crystal, expt., theory, V/N [Å³/atom]
kyawthuite (bismuth antimonate), "volume 12.86 Å³/atom (293 K, diffraction)", r2SCAN, 13.2